Q: What does r²SCAN give for ZrSnSe2S2 (space group P-4) (at 1.5 GPa)?
A: The theoretical energy gap is 1.31 eV.

Task: estimate the rev-vdW-DF2 result for Mn2GeBr6 (space group P-31m) (P-31m ordering, 33% unlike pairs).
Answer: formation energy per atom -0.91 eV per atom

Q: What does LDA give for MgZnSSe (space group Pm) (+1.6% isotropic strain within the (001) plane)?
A: The mean atomic volume is 22.1 Å3/atom.

Task: estimate the PBEsol result for In3BN2P2 (space group P3m1) (-3.6% isotropic strain within the (0001) plane).
Answer: electronic DOS in a window of about ±0.2 eV centered on the Fermi energy 0.182 states/eV per atom, strain-induced change in total energy 25.97 meV/atom and average of the two in-plane principal stresses (tension taken as positive) -6.697 GPa

Q: What does HSE12s give for MgSc2Ir (space group P4/mmm) (+0.5% isotropic strain within the (110) plane)?
A: The theoretical energy gap is 0.00 eV.

Q: What does LDA give for Sb2S3 (space group R-3c) (under 1.5 GPa pressure)?
A: The hole conductivity effective mass (directional harmonic mean) is 0.698 mₑ.

Task: estimate the PBEsol result for CdV2O6 (space group Amm2).
Answer: mean atomic volume 17.1 Å3/atom
Experimentally, CdV2O6 (C2/m) has a volume of 12.01 Å³/atom (diffraction).

Task: estimate the PBE0 result for C11H6ClO3P (space group P-1) (at 3 GPa).
Answer: theoretical minimum vertical band gap 3.945 eV

Q: What does r²SCAN give for L10 NiFe?
A: The formation energy per atom is -0.10 eV per atom.

Q: What does PBEsol give for Cu2ZnSnS4 (space group I-4) (-3.6% uniaxial strain along [110])?
A: The strain-induced change in total energy is 7.133 meV/atom and the uniaxial stress (tension positive) is -3.123 GPa.

Q: What does AM05 give for Anh-B (Mg14Si5O24) (+2% isotropic strain within the (001) plane)?
A: The strain-induced change in total energy is 7.649 meV/atom and the average of the two in-plane principal stresses (tension taken as positive) is 5.989 GPa.

Task: estimate the r²SCAN result for Y2Ru3RhB4C2 (space group C222) (with the lattice vectors of Y2Co3RhB4C2).
Answer: average nearest-neighbor distance ⟨dNN⟩ 1.849 Å and average distance from the Ru site to its 4 nearest neighbors 2.128 Å

Task: estimate the DD-r2SCANH result for Cs2PdHgBr6 (space group I4/mmm).
Answer: strong optical absorption onset E_onset at 10 μm⁻¹ 2.675 eV, reflectivity R(λ = 589 nm) 16.23 %, n at 589 nm 2.349, k at 589 nm 0.000, n at 193 nm 1.497 and k at 193 nm 0.275

Task: estimate the LDA result for Y2ZnPtO6 (space group C2/m) (remark: doubtful: it includes the strain energy of another functional's geometry).
Answer: formation energy per atom -2.54 eV per atom

Q: What does rev-vdW-DF2 give for ReTe2 (space group P63/mmc)?
A: The mean atomic volume is 26.2 Å3/atom.

Q: What does SevenNet-l3i5 (machine-learned potential) give for La2FeTe (space group R-3m)?
A: The lowest optical phonon frequency at Γ (imaginary shown as negative) is 17.11 cm⁻¹.

Q: What does r²SCAN give for Nb2PbO6 (space group C2/c)?
A: The electron effective mass m* is 2.02 mₑ.

Q: What does PET-MAD-S 1.6 (machine-learned potential) give for CsRbAgBi (space group Ama2)?
A: The GH is 6.05 GPa, the isotropic Young's modulus in the Voigt–Reuss–Hill (VRH) scheme is 16.01 GPa, the energy difference ΔE with respect to the P21/m phase is 5.88 meV/atom, the VRH Poisson's ratio is 0.323, the aggregate compressional wave velocity VP is 2.087 km s⁻¹ and the speed of sound (shear waves, polycrystal) is 1.068 km s⁻¹.

Task: estimate the r²SCAN result for Mn4Cu3Al (space group Immm) (under 6 GPa pressure).
Answer: maximum first-shell Mn–neighbour separation r_max 2.828 Å and ΔV/V -2.715 %

Q: What does r²SCAN give for Hg2BeTe3 (space group I4/mmm)?
A: The mean atomic volume is 25.8 Å3/atom.

Task: estimate the SG4 result for Au2Ag2Ga (space group P4/mbm).
Answer: mean atomic volume 17.9 Å3/atom

Q: What does N12 give for Ba5Ga5Ge (space group P-6m2)?
A: The theoretical energy gap is 0.00 eV.

Q: What does r²SCAN give for NiCu4 (space group P42/m) (at 4 GPa)?
A: The electronic DOS in a window of about ±0.4 eV centered on the Fermi energy is 0.454 states/eV per atom.

Task: estimate the HSE06 result for Ca2HgO2I2 (space group C2/m).
Answer: theoretical minimum vertical band gap 3.702 eV

Q: What does r²SCAN give for CaPdAgSn2 (space group F222) (F222 atomic arrangement)?
A: The mean atomic volume is 23.7 Å3/atom.

Task: estimate the PET-MAD-S 1.6 (machine-learned potential) result for Sr4RhAg3 (space group R-3m) (with the lattice vectors of Ca4RhAg3).
Answer: elastic constant C44 20.73 GPa, VRH Poisson's ratio 0.349, aggregate compressional wave velocity VP 3.835 km s⁻¹, speed of sound (shear waves, polycrystal) 1.849 km s⁻¹ and Debye temperature from elastic wave velocities 216.3 K

Q: What does DD-RSH-CAM give for LuScGa2O6 (space group P-3)?
A: The theoretical minimum vertical band gap is 5.820 eV.

Task: estimate the RPA@r2SCAN result for Li2TaO3 (space group C2/m) (Immm order).
Answer: ΔE vs. C2/m order 15.71 meV/atom

Q: What does PBEsol give for HfGeSe (space group P4/nmm)?
A: The theoretical energy gap is 0.00 eV.

Q: What does MACE-MPA-0 (machine-learned potential) give for PbNiPt2O6 (space group Cmmm)?
A: The GH is 53.96 GPa, the isotropic Young's modulus in the Voigt–Reuss–Hill (VRH) scheme is 145.0 GPa, the VRH Poisson's ratio is 0.343, the aggregate compressional wave velocity VP is 4.763 km s⁻¹, the speed of sound (shear waves, polycrystal) is 2.327 km s⁻¹ and the Debye temperature from elastic wave velocities is 335.0 K.

Q: What does r²SCAN give for Mn2Co3Ge (space group P-3m1)?
A: The electronic DOS in a window of about ±0.2 eV centered on the Fermi energy is 0.381 states/eV per atom, the spin polarisation of the electronic states near the Fermi level is 70.45 % and the maximum atom-resolved spin moment is 3.188 Bohr magnetons.

Q: What does HSE06 give for Y3Co7Pt2 (space group R-3m)?
A: The formation energy per atom is -0.44 eV per atom.